At the r2SCAN meta-GGA level, zircon-type lutetium orthovanadate shows a static relative permittivity of 11.6. According to r²SCAN + spin-orbit coupling, electrons in Cd2SnO4 (space group Pbam) has a peak thermoelectric power factor per relaxation time at 300 K of 1.7 ×10¹⁰ W/(m K² s), a peak thermoelectric power factor per relaxation time at 600 K of 4.8 ×10¹⁰ W/(m K² s) and a peak thermoelectric power factor per relaxation time at 900 K of 8.6 ×10¹⁰ W/(m K² s). At the r2SCAN meta-GGA level, antiperovskite Ca3GeN shows a mean on-site force constant Φii of Ca of 84 N/m, a mean on-site force constant Φii of Ge of 39 N/m and a mean on-site force constant Φii of N of 117 N/m. Experiment gives OsP2 (Pnnm) a band gap of 1.13 eV (powder, 298 K, diffuse reflectance). At the r2SCAN meta-GGA level, marcasite-type osmium diphosphide (space group Pnnm) shows a theoretical smallest valence-to-conduction band separation at the same k-point of 1.20 eV and a theoretical Eg^SOC of 0.87 eV. At the r²SCAN+U and HSE06 level, BaCoO2 (barium cobalt oxide) (space group P3_121) shows a highest longitudinal piezoelectric constant e of 0.55 C/m², a largest longitudinal piezoelectric charge coefficient of 9.8 pC/N, a largest piezoelectric shear constant d of 19.8 pC/N, a magnitude of dh of 0.0 pC/N, a largest longitudinal open-circuit electric field per unit uniaxial stress of 82.0 mV m/N and a max. thickness-mode k² of 2.1 %. According to r²SCAN + spin-orbit coupling, valence-band holes in CaSiF6 (calcium silicofluoride) (space group Fm-3m) (remark: The holes are so heavy that they may hop rather than move in bands, which the calculation assumes) has a peak thermoelectric power factor per relaxation time at 300 K of 27 ×10¹⁰ W/(m K² s), a peak thermoelectric power factor per relaxation time at 600 K of 29 ×10¹⁰ W/(m K² s) and a peak thermoelectric power factor per relaxation time at 900 K of 27 ×10¹⁰ W/(m K² s). According to r²SCAN + spin-orbit coupling, negative charge carriers (e⁻) in CaTe2O5 (space group P2_1/c) has a thermopower at 300 K for a doping level of 1e+18 cm⁻³ of -502 μV K⁻¹, a thermopower at 300 K for a doping level of 1e+19 cm⁻³ of -306 μV K⁻¹, a thermopower at 300 K for a doping level of 1e+20 cm⁻³ of -131 μV K⁻¹ and a thermopower at 300 K for a doping level of 1e+21 cm⁻³ of -44 μV K⁻¹. At the r²SCAN+rVV10 level, vacancy-ordered double perovskite cesium hexaiodoplatinate shows a frequency of the highest phonon mode of 179 cm-1, a frequency of the uppermost LO branch as q → 0 of 179 cm-1, a phonon band center of 79 cm-1, a ΘD from the first moment of the phonon DOS of 152 K, a maximum phonon gap of 30 cm-1 and a zero-point energy of 14.7 meV atom⁻¹. At the HSE06 + spin-orbit coupling level, negative charge carriers (e⁻) in LiBeBO3 (space group P-1) shows a peak thermoelectric power factor per relaxation time at 300 K of 3.5 ×10¹⁰ W/(m K² s), a peak thermoelectric power factor per relaxation time at 600 K of 12 ×10¹⁰ W/(m K² s) and a peak thermoelectric power factor per relaxation time at 900 K of 23 ×10¹⁰ W/(m K² s). According to r²SCAN + spin-orbit coupling, negative charge carriers (e⁻) in delafossite silver aluminum oxide (space group R-3m) has a thermopower at 300 K for a doping level of 1e+18 cm⁻³ of -439 μV K⁻¹, a thermopower at 300 K for a doping level of 1e+19 cm⁻³ of -246 μV K⁻¹, a thermopower at 300 K for a doping level of 1e+20 cm⁻³ of -90 μV K⁻¹ and a thermopower at 300 K for a doping level of 1e+21 cm⁻³ of -25 μV K⁻¹. At the r²SCAN+rVV10 level, LaBiOS2 (space group P4/nmm) shows a percent change in lattice parameter a per 1% change in volume of 0.21 and a % change in c per 1% change in cell volume of 0.58. At the r²SCAN+U level, Ca2Co3O8 (space group P-1) shows a root mean square displacement (RMSD) of Ca along the crystallographic a axis at 298 K of 0.077 Å, an RMS atomic displacement (Ca, b axis, 298 K) of 0.078 Å, a Ca c-axis RMS displacement at 298 K of 0.075 Å, a root mean square displacement (RMSD) of Co along the crystallographic a axis at 298 K of 0.055 Å, an RMS atomic displacement (Co, b axis, 298 K) of 0.059 Å and a Co c-axis RMS displacement at 298 K of 0.062 Å. At the r2SCAN meta-GGA level, Ag2Ga2SeS3 (space group C2) (remark: signs depend on the cell's orientation) shows a piezoelectric matrix element d14 (strain-charge form) of -5.3 pC/N, a piezoelectric matrix element d16 (strain-charge form) of -9.7 pC/N, a piezoelectric matrix element d21 (strain-charge form) of -5.1 pC/N, a piezoelectric matrix element d22 (strain-charge form) of -1.2 pC/N, a piezoelectric matrix element d23 (strain-charge form) of 6.2 pC/N and a piezoelectric matrix element d25 (strain-charge form) of 4.4 pC/N. At the r2SCAN meta-GGA level, Al3O3N (space group Pnma) (T = 600 K) shows a median mean free path (MFP) of heat-conducting phonons of 40 nm, a v_median of heat-carrying phonons of 6.6 km/s and a median phonon lifetime (heat-carrying modes) of 5.9 ps. According to HSE06 + spin-orbit coupling, negative charge carriers (e⁻) in AgPt2Se3 (silver platinum selenide) (space group P-3m1) has a peak τ-scaled power factor σS²/τ at 300 K under the constraint abs(S) ≥ 100 μV K⁻¹ of 21 ×10¹⁰ W/(m K² s). According to r²SCAN+U, ZnNiF4 (zinc nickel fluoride) (space group Cmmm) has a lattice vibrational free energy at 50 K of 51 meV atom⁻¹, a lattice vibrational free energy at 100 K of 49 meV atom⁻¹, a lattice vibrational free energy at 200 K of 38 meV atom⁻¹, a lattice vibrational free energy at 298 K of 18 meV atom⁻¹, a lattice vibrational free energy at 600 K of -81 meV atom⁻¹ and a lattice vibrational free energy at 1000 K of -271 meV atom⁻¹. According to r2SCAN meta-GGA, LaMnOSe2 (space group C2/m) has a frequency of the highest phonon mode of 521 cm-1, a phonon band center of 181 cm-1, a ΘD from the first moment of the phonon DOS of 347 K, a maximum phonon gap of 39 cm-1, a zero-point energy of 33.6 meV atom⁻¹ and a cv at 298 K of 0.313 J g⁻¹ K⁻¹. At the r2SCAN meta-GGA level, ScSnF7 (space group P21/c) (at 300 K) shows a lattice thermal conductivity κL of 2.0 W/m-K, an isotopically pure lattice thermal conductivity of 2.0 W/m-K, a lattice thermal conductivity at a crystallite size of 100 nm of 1.8 W/m-K, a lattice heat diffusivity of 0.75 mm²/s, an isochoric heat capacity per unit volume of 2.62 MJ/(m³ K) and an anharmonic linewidth/frequency (heat-capacity-weighted, %) of 3.8. At the r2SCAN meta-GGA level, Ba2CaUO6 (space group P21/c) shows a frequency of the highest phonon mode of 731 cm-1, a phonon band center of 263 cm-1, a ΘD from the first moment of the phonon DOS of 504 K, a maximum phonon gap of 58 cm-1, a zero-point energy of 48.8 meV atom⁻¹ and a cv at 298 K of 0.327 J g⁻¹ K⁻¹. At the r²SCAN + spin-orbit coupling level, negative charge carriers (e⁻) in SrHf(AsO4)2 (space group C2/m) shows a thermopower at 600 K for a doping level of 1e+18 cm⁻³ of -642 μV K⁻¹, a thermopower at 600 K for a doping level of 1e+19 cm⁻³ of -444 μV K⁻¹, a thermopower at 600 K for a doping level of 1e+20 cm⁻³ of -249 μV K⁻¹ and a thermopower at 600 K for a doping level of 1e+21 cm⁻³ of -75 μV K⁻¹. According to r2SCAN meta-GGA, Ag3CrO4F (space group P-43m) has a frequency of the highest phonon mode of 922 cm-1, a frequency of the uppermost LO branch as q → 0 of 919 cm-1, a phonon band center of 270 cm-1, a ΘD from the first moment of the phonon DOS of 517 K, a maximum phonon gap of 459 cm-1 and a zero-point energy of 50.2 meV atom⁻¹. At the r2SCAN meta-GGA level, D8m pentatungsten trisilicide (T = 600 K) shows a median mean free path (MFP) of heat-conducting phonons of 31 nm, a v_median of heat-carrying phonons of 2.8 km/s and a median phonon lifetime (heat-carrying modes) of 12 ps. At the r²SCAN+rVV10 level, Ba8Te4Se3S (space group R-3m) (T = 600 K) shows a lattice thermal conductivity κL of an individual 100 nm crystallite along the a axis of 1.4 W/m-K, a lattice thermal conductivity along the b axis within a single 100 nm grain of 1.4 W/m-K and a single-grain lattice thermal conductivity κl (c axis, 100 nm grain) of 1.6 W/m-K. At the r²SCAN + spin-orbit coupling level, valence-band holes in Sr2Cu2S3 (strontium copper sulfide) (space group C2/m) (remark: The undoped crystal's own electrons and holes change the coefficient by 10 μV/K or more up to 10¹⁸ per cm³ at 900 K, and the second set's often at heavier doping and lower temperature too. Those values hang on the gap, and on giving electrons and holes the same relaxation time. r2SCAN usually makes a gap too narrow. HSE06 gives these bands a gap of 1.84 eV) shows a thermopower at 300 K for a doping level of 1e+18 cm⁻³ of 601 μV K⁻¹, a thermopower at 300 K for a doping level of 1e+19 cm⁻³ of 405 μV K⁻¹, a thermopower at 300 K for a doping level of 1e+20 cm⁻³ of 221 μV K⁻¹ and a thermopower at 300 K for a doping level of 1e+21 cm⁻³ of 89 μV K⁻¹. At the HSE06 + spin-orbit coupling level, electrons in BaPdSi (space group P213) shows a thermopower at 900 K for a doping level of 1e+18 cm⁻³ of 22 μV K⁻¹, a thermopower at 900 K for a doping level of 1e+19 cm⁻³ of 22 μV K⁻¹, a thermopower at 900 K for a doping level of 1e+20 cm⁻³ of 22 μV K⁻¹ and a thermopower at 900 K for a doping level of 1e+21 cm⁻³ of 15 μV K⁻¹. According to r²SCAN+rVV10 and r²SCAN, Ga2AlAsSe3 (space group Cm) (remark: signs depend on the cell's orientation) has a piezoelectric matrix element d11 (strain-charge form) of 1.6 pC/N, a piezoelectric matrix element d12 (strain-charge form) of 0.5 pC/N, a piezoelectric matrix element d13 (strain-charge form) of -0.2 pC/N, a piezoelectric matrix element d15 (strain-charge form) of 4.0 pC/N, a piezoelectric matrix element d24 (strain-charge form) of 3.1 pC/N and a piezoelectric matrix element d26 (strain-charge form) of 4.8 pC/N. According to r²SCAN + spin-orbit coupling, negative charge carriers (e⁻) in Ca2BN2Cl (space group Pnma) has a thermopower at 600 K for a doping level of 1e+18 cm⁻³ of -486 μV K⁻¹, a thermopower at 600 K for a doping level of 1e+19 cm⁻³ of -291 μV K⁻¹, a thermopower at 600 K for a doping level of 1e+20 cm⁻³ of -124 μV K⁻¹ and a thermopower at 600 K for a doping level of 1e+21 cm⁻³ of -78 μV K⁻¹. According to r2SCAN meta-GGA, TiCu2P (titanium copper phosphide) (space group I4_1/amd) has a Cu–P nearest-neighbor distance of 2.37 Å and a Ti–P nearest-neighbor distance of 2.49 Å. At the HSE06 + spin-orbit coupling level, negative charge carriers (e⁻) in K4GeO4 (potassium orthogermanate) (space group P-1) shows a thermopower at 600 K for a doping level of 1e+18 cm⁻³ of -483 μV K⁻¹, a thermopower at 600 K for a doping level of 1e+19 cm⁻³ of -288 μV K⁻¹ and a thermopower at 600 K for a doping level of 1e+20 cm⁻³ of -117 μV K⁻¹. According to r2SCAN meta-GGA, Cu2CdSiTeS3 (space group Cm) has an ωLO,max of 505 cm-1. According to r²SCAN + spin-orbit coupling, valence-band holes in BiCuOTe (bismuth copper oxytelluride) (space group P4/nmm) (remark: The undoped crystal's own electrons and holes change the coefficient by 10 μV/K or more up to 10²⁰ per cm³ at 300 K, up to 10²⁰ at 600 K and up to 10²¹ at 900 K, and the second set's often at heavier doping and lower temperature too. Those values, of which some even have their sign reversed, hang on the overlap, and on giving electrons and holes the same relaxation time. r2SCAN can close a real gap. HSE06 gives these bands a gap of 0.20 eV) has a thermopower at 600 K for a doping level of 1e+18 cm⁻³ of -10 μV K⁻¹, a thermopower at 600 K for a doping level of 1e+19 cm⁻³ of -5 μV K⁻¹, a thermopower at 600 K for a doping level of 1e+20 cm⁻³ of 48 μV K⁻¹ and a thermopower at 600 K for a doping level of 1e+21 cm⁻³ of 98 μV K⁻¹. At the r2SCAN meta-GGA level, MgHgS2 (magnesium mercury sulfide) (space group I-42d) (T = 300 K) shows a lattice thermal conductivity κL of an individual 100 nm crystallite along the a axis of 0.85 W/m-K, a lattice thermal conductivity along the b axis within a single 100 nm grain of 0.85 W/m-K and a single-grain lattice thermal conductivity κl (c axis, 100 nm grain) of 0.83 W/m-K.